Calculated properties

At the HSE06@PBE level, ZrO₂ in No. 62 (P = 3 GPa) shows a calculated VBM–CBM gap of 6.23 eV. As measured, ZrO2 (phase not stated) at ambient pressure has a band gap of 5.7 eV (approximate). At the HSE level, Ag₃Ni₁₂Fe in No. 123 (remark: doubtful: the cells may be in different spin or electronic states, so their differences needn't come from the stated change) shows a total magnetic moment per atom of 0.75 μB/atom. At the SevenNet-l3i5+D3(BJ) (machine-learned potential) level, Ba₂SiSSe₃ in No. 11 shows an isotropic shear modulus μ (Hill approximation) of 10.40 GPa, a Hill Young's modulus E_H of 28.04 GPa, a VRH Poisson's ratio of 0.348, a polycrystalline longitudinal sound velocity of 3.078 km s⁻¹, a shear sound speed (polycrystalline) of 1.487 km s⁻¹ and a Debye temperature Θ_D from the average sound velocity of 162.3 K. At the PET-MAD-S 1.6 (machine-learned potential) level, SrGeF in No. 166 shows a stiffness matrix element C44 of 39.66 GPa, a VRH Poisson's ratio of 0.247, a polycrystalline longitudinal sound velocity of 4.773 km s⁻¹, a shear sound speed (polycrystalline) of 2.765 km s⁻¹ and a Debye temperature Θ_D from the average sound velocity of 332.4 K. According to PET-OMAD-S (machine-learned potential), ordered NiGe₀.₅Si₀.₅ in No. 11 ((001)-plane biaxial strain: +2%) has a strain energy of 6.971 meV/atom and a mean in-plane stress σ_∥ (positive = tensile) of 4.365 GPa. According to GGA-PBEsol, Cu₃Ni₄Co in No. 10 (+2% biaxial strain in (001), no Poisson relaxation) has a total magnetic moment per atom of 0.43 μB/atom. At the r²SCAN+D3(BJ) level, C₃₀H₁₂O₄ in No. 2 shows a volume of 9.5 A^3/atom. When C30H12O4 (P-1) is measured, the volume is 9.64 Å³/atom (100 K, diffraction). According to HSE, Bi₂Ge₂O₇ in No. 227 has a formation energy per atom of -1.43 eV per atom. According to vdW-DF3-opt1, Kr in No. 225 has a volume of 42.1 A^3/atom. According to revTPSS, CsLiHg4Bi2 in P3m1 has a density of states N(E) averaged over approximately E_F ± 0.2 eV of 0.299 states/eV per atom. At the GGA-PBEsol level, Bi₂BaS₆ in No. 162 (remark: doubtful: the gap is so narrow that the bands may be inverted) shows a CBM effective mass of 0.57 m0. At the r²SCAN level, VCr₂CdO₆ in No. 146 (R3 configuration, 12% heteroatomic pairs) shows a formation energy per atom of -2.20 eV per atom.